Calculated properties

Formula & Space group & Case & Method & Volume [Å^3/atom] & experiment \\
\hline
Cu1 Ru1 & P$\bar{6}$m2 & - & r2SCAN & 12.8 & - \\
Al1 N2 Y1 & P3m1 & (0001) in-plane biaxial strain of -1.5% & MACE-MPA-0+D3(BJ) (machine-learned potential) & 13.9 & - \\
chalcopyrite CuGaSe$_2$ & - & - & LDA & 21.0 & volume = 21.76 Å³/atom (293 K, diffraction) \\
N1 Nb1 & I4$_1$md & - & PBEsol & 10.7 & N1 Nb1 (Fm-3m): volume = 10.52 Å³/atom (diffraction) \\
fluorite-type AuIn$_2$ & - & - & PET-OMat-S (machine-learned potential) & 24.5 & volume = 22.91 Å³/atom (diffraction) \\
Al1 In2 Sb3 & P3m1 & - & PBEsol & 32.8 & - \\
Mo1 Se4 Sr1 & I4$_1$/a & - & PET-OMAD-S (machine-learned potential) & 28.2 & - \\
zinc-blende AlP & F-43m & +0.8% biaxial strain in the (110) plane & r2SCAN+D3(BJ) & 20.6 & - \\